Calculated properties

compound & symmetry & case & theory & remark & result & experimental value \\
\hline
HfRh2Cu & P4/mmm & - & PBEsol+SOC & - & density of states within about 0.2 eV of the Fermi level 0.889 states/eV per atom; mean Fermi velocity 2.821 10⁵ m/s & - \\
niobium trialuminide & P4/mmm, tetragonal & - & OFR2 & - & density of states within about 0.2 eV of the Fermi level 0.430 states/eV per atom; mean Fermi velocity 5.865 10⁵ m/s & - \\
SrTi$_2$Ir$_3$ & P4/mmm, tetragonal & - & DFT (PBEsol) & - & density of states within about 0.2 eV of the Fermi level 0.614 states/eV per atom; shear modulus (Hill average) 68.35 GPa; Young's modulus (Hill average) 177.6 GPa; elastic constant C11 240.2 GPa; elastic constant C12 80.03 GPa; elastic constant C13 104.4 GPa & - \\
ZrIrCoAl & F$\bar{4}$3m, cubic & - & BEEF-vdW & - & density of states within about 0.2 eV of the Fermi level 0.316 states/eV per atom; mean Fermi velocity 4.116 10⁵ m/s; spin polarisation near the Fermi level 95.76 %; largest spin moment on one atom 1.038 μB & - \\
Zr6PdSi2 & P-62m & - & rev-vdW-DF2 & - & density of states within about 0.2 eV of the Fermi level 1.025 states/eV per atom & - \\
MoNiRu & P$\bar{6}$m2, hexagonal & - & LDA (VWN) & - & density of states within about 0.2 eV of the Fermi level 1.476 states/eV per atom; mean Fermi velocity 2.866 10⁵ m/s & - \\
ordered Mn$_3$In$_{0.5}$Ga$_{0.5}$C & Fm$\bar{3}$m, cubic & +2% uniaxial deformation along [001], cell otherwise fixed & HISS & - & density of states within about 0.2 eV of the Fermi level 0.125 states/eV per atom; spin polarisation near the Fermi level 72.70 %; largest spin moment on one atom 4.052 μB; energy relative to the unstrained cell 3.702 meV/atom; uniaxial stress, positive in tension 3.775 GPa & - \\
Ti$_3$Cu$_4$ & I4/mmm, tetragonal & (001) plane strained biaxially by -2% & hybrid DFT (HSE06) & - & density of states within about 0.2 eV of the Fermi level 0.304 states/eV per atom; spin polarisation near the Fermi level -3.43 %; largest spin moment on one atom 0.575 μB; energy relative to the unstrained cell 7.513 meV/atom; mean in-plane stress, positive in tension -4.400 GPa & unstrained Ti3Cu4 (I4/mmm): ordered moment = 0.17 μB (single crystal, for Ti, 5 K, single-crystal neutron diffraction) \\
LaFe$_2$ & Fd$\bar{3}$m, cubic & - & mTASK & - & density of states within about 0.2 eV of the Fermi level 0.815 states/eV per atom; spin polarisation near the Fermi level -47.75 %; largest spin moment on one atom 2.603 μB & - \\
CaMn$_2$P$_2$ & P$\bar{3}$m1, trigonal & - & DFT (r2SCAN) & - & density of states within about 0.2 eV of the Fermi level 0.627 states/eV per atom; spin polarisation near the Fermi level -15.79 %; largest spin moment on one atom 2.979 μB & ordered moment = 4.2 μB (for Mn, give or take 0.5, at a low temperature, by neutron diffraction, on a single crystal) \\
AgTaWMo & Pmmm, orthorhombic & - & DFT (r2SCAN) & - & density of states within about 0.2 eV of the Fermi level 0.744 states/eV per atom; mean Fermi velocity 4.193 10⁵ m/s; Drude plasma energy (mean over directions) 4.977 eV; resistivity times mean free path, ρλ (mean over directions) 9.518 10⁻¹⁶ Ω m² & - \\
Si$_2$Te & Cmcm, orthorhombic & P = 2 GPa & optB88-vdW & - & density of states within about 0.2 eV of the Fermi level 0.187 states/eV per atom & - \\
Ir$_2$CuAl$_4$ & R$\bar{3}$m, rhombohedral & - & DFT (PBEsol) & - & density of states within about 0.2 eV of the Fermi level 0.256 states/eV per atom; shear modulus (Hill average) 72.96 GPa; Young's modulus (Hill average) 191.6 GPa; elastic constant C11 295.0 GPa; elastic constant C12 138.0 GPa; elastic constant C13 101.7 GPa & - \\
A15 V$_3$Au & Pm$\bar{3}$n, cubic & (001) plane strained biaxially by -1.2% & DFT (PBEsol) & doubtful: the average over energy may be far from the value at the Fermi level itself, and can even change the other way & density of states within about 0.2 eV of the Fermi level 1.714 states/eV per atom & - \\
Rb$_2$NaBaF$_6$ & Fm$\bar{3}$m, cubic & - & DFT (PBEsol) & doubtful: the average over energy may be far from the value at the Fermi level itself, and can even change the other way & density of states within about 0.2 eV of the Fermi level 1.231 states/eV per atom & - \\
NiCu$_2$Zn & P4/mmm, tetragonal & - & TM & - & density of states within about 0.2 eV of the Fermi level 0.279 states/eV per atom; mean Fermi velocity 6.605 10⁵ m/s & - \\